Simulation summary

compound & symmetry & system & method & remark & result & measured \\
\hline
Mo$_2$Ni$_3$P & P6$_3$/mmc & - & DFT (PBEsol) & - & average DOS within approximately ±0.4 eV of the Fermi level 0.845 states/eV per atom & - \\
MnSe (manganese selenide) & F-43m & ferromagnetic order & AM05 & - & calculated band gap 0.00 eV & MnSe (F-43m): band gap 3.4 eV (film) \\
Ti$_2$PBr & P-6m2 & (0001) biaxial strain, ε = -1% & DFT-LDA & - & average DOS within approximately ±0.2 eV of the Fermi level 0.564 states/eV per atom; mean Fermi speed 2.366 10⁵ m/s & - \\
ScGaAlN$_3$ & P3m1 & - & DFT (r2SCAN) & - & V/N 12.1 A^3/atom & - \\
B2 TiRu & - & - & SCAN & - & V/N 14.4 A^3/atom & volume 14.42 Å³/atom (diffraction) \\
La2FeAlO6 & P4/mmm & at 20 GPa & DFT (PBEsol) & doubtful & maximum atom-resolved spin moment 2.245 Bohr magnetons & - \\
AgInTe$_2$ (silver indium telluride) & P-4m2 & at p = 1.5 GPa & DFT (PBEsol) & - & lowest q = 0 optical phonon frequency ν$_{opt}$ (minus sign if imaginary) 12.69 cm^-1 & - \\
Mg$_3$CdZn$_2$S$_6$ & P3m1 & - & DFT (PBEsol) & - & V/N 21.8 A^3/atom & - \\
Fe$_5$Rh$_4$Ni & P4/m & - & MACE-MPA-0 (machine-learned potential) & - & lowest q = 0 optical phonon frequency ν$_{opt}$ (minus sign if imaginary) 71.76 cm^-1 & - \\
Eu$_2$MgO$_3$ & Immm & - & DFT (PBEsol) & - & V/N 13.6 A^3/atom & - \\
ScMn6Ge6 & P6/mmm & - & PET-OMat-S (machine-learned potential) & - & V/N 14.2 A^3/atom & volume 14.33 Å³/atom (diffraction) \\
InAlBi2 & P-4m2 & - & DFT-LDA & - & calculated band gap 0.00 eV & - \\
Hf3TiO8 & P4/mmm & - & DFT (PBE) & - & V/N 10.7 A^3/atom & - \\
HfSiC$_2$ & P3m1 & P3m1 atomic arrangement with 38% mixed pairs & DFT (PBE) & - & volumetric mass density 7.212 g cm⁻³; average nearest-neighbor distance 1.980 Å; unit cell dimension a 3.327 Å; length of lattice vector c 22.16 Å & - \\
AuLi3Se2 & Cmme & - & DFT (PBEsol) & - & electron band mass 0.41 m_0 & - \\
L10 NiZn & P4/mmm & - & DFT (PBEsol) & - & V/N 11.3 A^3/atom & volume 12.19 Å³/atom (diffraction) \\
ordered ZrSe$_{1.5}$S$_{0.5}$ & Cm & (100) biaxial strain, ε$_∥$ = +1%, ε$_⊥$ = 0 & GFN1-xTB (tight binding) & doubtful: it relaxed to a cell whose proportions differ from the given one's by over 8% & calculated direct gap E$_g$,dir 0.111 eV & - \\
ordered Ge$_{0.25}$Si$_{0.75}$ & Pmn2$_1$ & - & SevenNet-0 (machine-learned potential) & - & V/N 21.3 A^3/atom & - \\
HfF$_2$I$_2$ & Cmmm & +1.6% strain applied along the [100] axis & PBE+D3(BJ) & - & uniaxial tensile stress (negative in compression) 2.024 GPa & - \\
GeTi$_3$O$_8$ & P312 & -1.5% strain applied along the [0001] axis & DFT (r2SCAN) & doubtful & m$_h$* (harmonic average over directions) 2.609 m_0 & - \\
BaGeZr2O6 & Pmm2 & - & DFT (PBE) & - & electron band mass 1.01 m_0 & - \\
CaPt$_2$Cd & Fm-3m & - & AM05 & - & formation energy from the elements -0.45 eV per atom & - \\
Ti$_4$CrFe$_2$Ni & R3m & - & SevenNet-0 (machine-learned potential) & - & V/N 13.3 A^3/atom & - \\
SrSnO$_3$ (strontium stannate) & Imma & (001) biaxial strain, ε = -1.5% & PBE+D3(BJ) & - & V/N 13.5 A^3/atom & unstrained SrSnO3 (Pnma): volume 13.07 Å³/atom (diffraction) \\
Mn2GaAl2Ge & P4mm & - & DFT (PBEsol) & doubtful: it includes the strain energy of another functional's geometry & formation energy from the elements -0.20 eV per atom & - \\
ordered Mg$_{0.5}$Zn$_{0.5}$SiO$_3$ & Cm & +2% strain applied along the [010] axis & DFT (PBEsol) & - & calculated band gap 3.32 eV & - \\
Cu (copper) & - & - & PBE+D3(BJ) & - & V/N 11.3 A^3/atom & volume 11.81 Å³/atom (diffraction) \\
ζ-niobium pentoxide & - & - & DFT (PBEsol) & - & electron band mass 1.14 m_0 & Nb2O5 (phase not stated): electron mass 3 m_e (density-of-states) \\
2H-molybdenum ditelluride & P6$_3$/mmc & +1% strain applied along the [11-20] axis & rev-vdW-DF2 & without LO-TO splitting & ω$_{max}$(Γ) 284 cm^-1 & unstrained MoTe2 (P63/mmc): highest zone-centre phonon 290 cm⁻¹ (micro-Raman) \\
Ga$_4$Sn$_3$Pb & I-42m & - & DFT-LDA & doubtful & average DOS within approximately ±0.2 eV of the Fermi level 0.491 states/eV per atom & - \\
C (carbon) & - & freestanding sheet, in-plane strain: -1.2%, biaxial & DFT (PBEsol) & - & E(ε) − E(0) 10.42 meV per atom; mean normal membrane stress (tension positive) -5.368 N/m & - \\
Ag$_2$CuSn & Pmn2$_1$ & (100) biaxial strain, ε = -0.8% & DFT (PBEsol) & - & V/N 16.7 A^3/atom & - \\